Calculated properties

crystal; space group; system; lab value; method; result
normal spinel copper(II) gallate; -; -; -; LDA+U; "density of states within about 0.4 eV of the Fermi level 0.412 states/eV per atom; spin polarisation near the Fermi level -87.95 %; largest spin moment on one atom 0.556 μB"
BaFe2P2; I4/mmm; P = 2.5 GPa; BaFe2P2 (I4/mmm) at ambient pressure: volume = 18.35 Å³/atom (diffraction); PET-OMat-S (machine-learned potential); volume 17.6 Å³/atom
FePtNi2; Pmmm; +2.4% equibiaxial strain in (001); -; PET-OMat-S (machine-learned potential); "energy relative to the unstrained cell 13.72 meV/atom; mean in-plane stress, positive in tension 7.222 GPa"
ordered AlP0.2As0.8; Cm; -; -; GFN1-xTB (tight binding); volume 21.6 Å³/atom